Computed values

Calculations on MgPb3Se3Te (space group R3m) with DFT-HSE06 yield a mean atomic volume of 32.1 Å³/atom.

Measurements on Li3N (hexagonal alpha-Li3N, P6/mmm) find a band gap of 2.18 eV (single crystal, optical measurement). Calculations on β-Li3N (space group P63/mmc) with DFT-r2SCAN yield a calculated band gap E_g of 1.74 eV.